Computed values

When NbAlCr$_{2}$Se$_{6}$ [R3] is calculated with HSE06 hybrid DFT, the largest spin moment on one atom is 3.027 μB.
We ran r2SCAN meta-GGA on Zr$_{3}$Ge$_{3}$N$_{8}$ [R3] (+2% biaxial strain in the (0001) plane, other dimensions held) and found that its calculated band gap is 2.3 eV.
When wurtzite CdO [P63mc] is calculated with MACE-MPA-0 (machine-learned potential), the volume is 17 Å³/atom. Measurements on CdO (Fm-3m) find a volume of 12.94 Å³/atom (diffraction).
When LiInO2 [P4/mmm] is calculated with SCAN (remark: doubtful), the density of states within about 0.2 eV of the Fermi level is 0.044 states/eV per atom.
We ran DFT-LDA on ZnTeCl [P2$_{1}$/m] (remark: without LO-TO splitting) and found that its highest zone-center phonon frequency is 320 cm-1.
We ran GGA-PBE on Co$_{12}$Tb$_{2}$P$_{7}$ [P$\bar{6}$] and found that its formation energy is -0.8 eV/atom.
We ran TPSS on TaNb2WRu2 [P4mm] and found that its density of states within about 0.2 eV of the Fermi level is 0.827 states/eV per atom.
We ran r2SCAN meta-GGA on LiTl$_{2}$SbI$_{6}$ [Fm$\bar{3}$m] and found that its hole mass (harmonic mean over directions) is 1.187 m_e.
When AlB$_{5}$N$_{4}$As$_{2}$ [Cm] is calculated with PET-OMAD-S (machine-learned potential), the lowest optical phonon at the zone centre (negative if imaginary) is 56.02 cm⁻¹.
We ran GGA-PBEsol on CaZn2P2 [P-3m1] and found that its lowest optical phonon at the zone centre (negative if imaginary) is 92.78 cm⁻¹.
When NbSnPb$_{2}$O$_{6}$ [P4/mmm] is calculated with DFT-LDA, the density of states within about 0.2 eV of the Fermi level is 0.371 states/eV per atom.
When Al$_{4}$GaInAs$_{6}$ [C222] (+2.4% biaxial strain in the (001) plane) is calculated with DFT-LDA, the hole mass (harmonic mean over directions) is 0.136 m_e.
When Mn$_{2}$P$_{2}$S$_{3}$Se$_{3}$ [R3] is calculated with HSE06 hybrid DFT, the calculated band gap is 2.6 eV.
When NbC [F$\bar{4}$3m] (+1.5% uniaxial strain along [111]) is calculated with GGA-PBEsol, the volume is 14 Å³/atom. In experiments on unstrained NbC (Fm-3m), the volume is 11.16 Å³/atom (diffraction).
When ordered InP$_{0.5}$As$_{0.5}$ [Cm] (+0.8% biaxial strain in the (001) plane) is calculated with CHGNet 0.3.0 (machine-learned potential), the energy relative to the unstrained cell is 0.426 meV/atom and the mean in-plane stress, positive in tension is 0.274 GPa.
When SeI [Aea2] is calculated with rev-vdW-DF2, the volume is 33 Å³/atom.
When BaSb2 [C2/m] is calculated with r2SCAN meta-GGA, the density of states within about 0.2 eV of the Fermi level is 0.434 states/eV per atom and the mean Fermi velocity is 4.986 10⁵ m/s.
When SnZrBa$_{2}$O$_{6}$ [Fm$\bar{3}$m] is calculated with GGA-PBEsol, the calculated band gap is 3.7 eV. Experimentally, BaZr0.5Sn0.5O3 (alloy, Pm-3m) has a band gap of 4.2 eV (UV-vis diffuse reflectance at room temperature).
We ran PBE+D3(BJ) on ordered GaTe$_{0.5}$Se$_{0.5}$ [R3m] and found that its formation energy is -0.4 eV/atom.
When GaBAsSb [P3m1] is calculated with GGA-PBEsol, the volume is 19 Å³/atom.
When CaHBr [P6$_{3}$/mmc] is calculated with SCAN, the volume is 19 Å³/atom. Measurements on CaHBr (P4/nmm) find a volume of 19.62 Å³/atom (diffraction).
When ordered Mg$_{0.5}$Zn$_{0.5}$O [R3m] (-1.6% biaxial strain in the (0001) plane) is calculated with GGA-PBEsol, the strain normal to the (0001) plane is 1.210 %.
When Sn$_{2}$Si$_{2}$CGe$_{3}$ [Cmm2] is calculated with SevenNet-l3i5 (machine-learned potential), the elastic Debye temperature is 270.4 K.
When ZrHfCaSrO$_{6}$ [F$\bar{4}$3m] (at 3 GPa) is calculated with r2SCAN meta-GGA, the mean electron effective mass is 0.51 m_e.
When Au3Ge [Fm-3m] is calculated with DFT-LDA (remark: doubtful: the result may owe much to the strain of another method's geometry), the density of states within about 0.2 eV of the Fermi level is 0.207 states/eV per atom and the mean Fermi velocity is 10.95 10⁵ m/s.
When MgHgSeTe [R3m] is calculated with GGA-PBE, the formation energy is -0.6 eV/atom.
When B20 MnSi [P2$_{1}$3] (+1.6% uniaxial strain along [111]) is calculated with GGA-PBE, the density of states within about 0.2 eV of the Fermi level is 0.647 states/eV per atom, the spin polarisation near the Fermi level is -39.44 % and the largest spin moment on one atom is 0.960 μB. As measured, unstrained MnSi (cubic B20, P213) has an ordered moment of 0.4 μB (for Mn, helimagnetic ordered state).
We ran PW91 on a sheet of Ge2BiSb3Te8 (remark: doubtful) and found that its ionization energy is 4.6 eV.
We ran PBE+D3(BJ) on SnHfCl$_{8}$ [P2] and found that its formation energy is -1.5 eV/atom.
When zinc-blende SiC (+3.6% uniaxial strain along [110]) is calculated with MACE-MPA-0 (machine-learned potential), the energy relative to the unstrained cell is 16.27 meV/atom and the uniaxial stress, positive in tension is 13.59 GPa.
When CuAuO [Cmme] (on the lattice of AgCuO) is calculated with GGA-PBEsol, the mean distance to the nearest neighbour is 1.917 Å and the mean distance from the Au site to its 2 nearest neighbours is 2.085 Å.
We ran HSE06 hybrid DFT on FeNaO$_{2}$ [C2/m] (+2.4% biaxial strain in the (100) plane) and found that its net magnetic moment is 0.0 μB/atom. In experiments on unstrained FeNaO2 (R-3m), the saturation moment per atom is 1.25 μB (in a saturating field, pulsed-field magnetization to 25 T).